Simulation summary

* periodic stack of TiO2 and GeO2 (001) layers sharing one rutile lattice, 1 and 3 cation planes in turn, stress-free, space group Cmmm, the ideal rutile cell's axes a ≤ b: LDA (remark: not checked against measurements) a 4.426 angstrom, lattice parameter b 4.426 angstrom, c 2.887 angstrom, volume per formula unit 28.29 Å^3, largest absolute difference between a cell angle and 90° 0.3 deg
* orthorhombic Pca21 HfO2 in which Ce occupies 12.5% of the cation sites as a cluster of neighbouring dopants, σ = 0, Hf28Ce4O64 supercell: r2SCAN+rVV10 lattice constant a 5.269 angstrom, lattice constant b 5.075 angstrom, lattice parameter c 5.105 angstrom
* polar Pca2₁ phase of ZrO2 with 6.25 cat.% La and compensating vacancies on 1.56% of O sites, the La filling adjacent cation planes perpendicular to b in turn, σ = 0, Zr30La2O63 supercell: HSE06 (remark: not checked against measurements) lattice constant a 5.302 angstrom, lattice constant b 5.086 angstrom, lattice parameter c 5.125 angstrom
* anatase-phase TiO2 with 2 In substituted for Ti and 1 O atom removed in a cell of 8 formula units, lowest-energy config. found, stress σ = 0, s.g. P1, ideal anatase axes a ≤ b: LDA (remark: not checked against measurements; the anatase cell is probably only metastable; the anatase cell is partly reconstructed) a 3.486 angstrom, lattice parameter b 3.672 angstrom, c 10.683 angstrom, volume per formula unit 33.09 Å^3, largest absolute difference between a cell angle and 90° 14.0 deg
* scandium-doped wurtzite GaN (8.33% of cation sites), 0 GPa, Ga44Sc4N48 quasirandom supercell, single configuration: PBEsol lattice constant a 3.210 angstrom, lattice parameter c 5.197 angstrom
* TiO2:Gd (rutile, 2 Gd_Ti + 1 V_O in 16 f.u.), lowest-energy configuration in the search, zero-stress geometry, symmetry P1, a ≤ b along the parent rutile axes: PBEsol (remark: not checked against measurements; the rutile cell is partly reconstructed; the rutile cell can't hold a distortion that may lower it) a 4.646 angstrom, lattice parameter b 4.669 angstrom, c 3.046 angstrom, volume per formula unit 32.99 Å^3, largest absolute difference between a cell angle and 90° 3.3 deg
* wurtzite polymorph of Zn0.67Mg0.33O with Se substituting for 8.33 of every 100 anions, 0 GPa, Zn32Mg16O44Se4 quasirandom supercell, single configuration: PBEsol (remark: not checked against measurements) lattice constant a 3.302 angstrom, lattice parameter c 5.281 angstrom
* ZnO in the flat-layer P6_3/mmc-type hexagonal structure (planarity imposed), 50% of cation sites occupied by Mg, epitaxially strained to the (0001) plane of the wurtzite phase at 0% biaxial strain, single Zn24Mg24O48 SQS: LDA (remark: not checked against measurements) lattice constant a 3.215 angstrom, lattice parameter c 4.553 angstrom
* cubic SnNi4Sc in F-43m: r²SCAN a 6.838 angstrom; vs experiment: a = 6.897 Å (diffraction)
* wurtzite AlN doped with 25% In on the cation sites, with the dopants aligned in continuous columns along the c axis, σ = 0, Al36In12N48 supercell: HSE06 (remark: not checked against measurements) lattice constant a 3.209 angstrom, lattice parameter c 5.150 angstrom
* (Mg, Ti)-codoped w-AlN with Mg on 8.33% and Ti on 8.33% of cation sites, 0 GPa, Al40Mg4Ti4N48 quasirandom supercell, single configuration: HSE06 (remark: not checked against measurements) lattice constant a 3.148 angstrom, lattice parameter c 4.975 angstrom
* AlN in the flat-layer P6_3/mmc-type hexagonal structure (planarity imposed), 33.3% of cation sites occupied by In, epitaxially strained to the (0001) plane of the wurtzite phase at +3% biaxial strain, single Al32In16N48 SQS: r²SCAN (remark: not checked against measurements) lattice constant a 3.345 angstrom, lattice parameter c 4.676 angstrom
* zinc blende AlN with Ga on 66.7% of the cation sites, stress-free, one quasi-random Ga32Al16N48 cell: LDA lattice constant a 4.418 angstrom
* rock-salt Al0.83Sc0.17N doped with 16.7 at.% Ga (cation basis), 0 GPa, Al32Sc8Ga8N48 quasirandom supercell, single configuration: LDA lattice constant a 4.125 angstrom
* wurtzite GaN with Mg on 33.3% of the cation sites and Ta on 16.7% of the cation sites, stress-free, one quasi-random Ga24Mg16Ta8N48 cell: HSE06 (remark: not checked against measurements) lattice constant a 3.307 angstrom, lattice parameter c 5.202 angstrom
* 180° domain wall on the (10-10) plane in wurtzite Al0.833Sc0.083B0.083N, IDB* zigzag inversion boundary, a single random decoration of 216 lattice sites: r2SCAN+rVV10 monodomain lattice parameter a 3.115 angstrom, monodomain lattice parameter c 4.917 angstrom
* hexagonal silicon carbide in P6_3mc, 4H structure: RPBE a 3.107 angstrom, c 10.173 angstrom
* Be/Ta co-substituted rutile TiO2 (1 Be and 2 Ta per 8 f.u., each replacing one Ti), energetically most favorable arrangement found, stress-free monoclinic cell (Cm), referred to ideal rutile axes with a ≤ b: PBEsol (remark: not checked against measurements; the rutile cell is partly reconstructed) a 4.618 angstrom, lattice parameter b 4.739 angstrom, c 2.935 angstrom, volume per formula unit 32.12 Å^3, largest absolute difference between a cell angle and 90° 0.1 deg
* halite-structured Al0.67Sc0.33N with a cation-site Zn occupancy of 12.5% and compensating nitrogen vacancies making up 4.17% of the N sublattice, 0 GPa, Al26Sc16Zn6N46 quasirandom supercell, single configuration: PBEsol (remark: not checked against measurements) lattice constant a 4.249 angstrom
* polar orthorhombic (Pca21) ZrO2 with Ge on 12.5% of the cation sites, with the dopants filling adjacent cation planes in turn, normal to the polar phase's a axis, stress-free, Zr28Ge4O64 cell: PBEsol (remark: not checked against measurements) lattice constant a 5.233 angstrom, lattice constant b 5.027 angstrom, lattice parameter c 5.068 angstrom
* layered hexagonal phase of Al0.75Sc0.25N containing zinc at 2.08% and silicon at 2.08% of the cation sites, constrained to stay flat, 0 GPa, Al34Sc12SiZnN48 quasirandom supercell, single configuration: PBEsol (remark: not checked against measurements) lattice constant a 3.400 angstrom, lattice parameter c 4.243 angstrom
* nonpolar layered hexagonal AlN in which the layers are held flat and indium substitutes for 16.7% of all cations while occupying only alternate basal layers, σ = 0, Al40In8N48 supercell: r²SCAN (remark: not checked against measurements) lattice constant a 3.366 angstrom, lattice parameter c 4.334 angstrom
* wurtzite ZnO with Mg on 33.3% of the cation sites, (0001) film at +2% biaxial strain, one quasi-random Zn32Mg16O48 cell: PBEsol (remark: not checked against measurements) lattice constant a 3.310 angstrom, lattice parameter c 5.057 angstrom
* zb-GaN:Mg,Zr with Mg on 16.7% and Zr on 16.7% of cation sites, 0 GPa, Ga32Mg8Zr8N48 quasirandom supercell, single configuration: r2SCAN+rVV10 (remark: not checked against measurements) lattice constant a 4.606 angstrom
* orthorhombic Sn2Zr in Fddd, lattice parameters a < b < c: r²SCAN a 5.686 angstrom, lattice parameter b 9.662 angstrom, c 9.961 angstrom; vs experiment: a = 5.643, b = 9.574, c = 9.927 Å (C54 (TiSi2 type), powder XRD, on the paper's own axes)
* layered hexagonal (held flat) ZnO with Cd on 50% of the cation sites, stress-free, one quasi-random Zn24Cd24O48 cell: PBEsol (remark: not checked against measurements) lattice constant a 3.619 angstrom, lattice parameter c 4.644 angstrom
* anatase TiO2 with 1 C for Ti in 8 formula units, stress-free, space group P1, the ideal anatase cell's axes a ≤ b: r2SCAN+rVV10 (remark: not checked against measurements) a 3.761 angstrom, lattice parameter b 3.819 angstrom, c 9.485 angstrom, volume per formula unit 34.05 Å^3, largest absolute difference between a cell angle and 90° 1.4 deg
* layered hexagonal (held flat) AlN with Zn on 4.17% of the cation sites and V on 2.08% of the cation sites, stress-free, one quasi-random Al45Zn2VN48 cell: r²SCAN (remark: not checked against measurements) lattice constant a 3.297 angstrom, lattice parameter c 4.173 angstrom
* L12 Rh3Nb: r²SCAN a 3.8667 angstrom; vs experiment: a = 3.865 Å (L1_2)
* polar orthorhombic (Pca21) ZrO2 with Sc on 12.5% of the cation sites and F on 6.25% of the anion sites, stress-free, one quasi-random Zr28Sc4O60F4 cell: PBEsol (remark: not checked against measurements) lattice constant a 5.249 angstrom, lattice constant b 5.046 angstrom, lattice parameter c 5.079 angstrom
* orthorhombic nickel monosilicide in Pnma, MnP-type, b < a < c: r²SCAN a 5.110 angstrom, lattice parameter b 3.347 angstrom, c 5.561 angstrom; vs experiment: a = 5.178, b = 3.331 Å (orthorhombic Pnma, Pnma setting, powder XRD, on the paper's own axes)
* anatase-phase TiO2 with 2 Lu substituted for Ti and 1 O atom removed in a cell of 8 formula units, lowest-energy config. found, stress σ = 0, s.g. P1, ideal anatase axes a ≤ b: r2SCAN+rVV10 (remark: not checked against measurements; the anatase cell is probably only metastable; the anatase cell is partly reconstructed) a 3.528 angstrom, lattice parameter b 3.709 angstrom, c 10.522 angstrom, volume per formula unit 34.28 Å^3, largest absolute difference between a cell angle and 90° 4.1 deg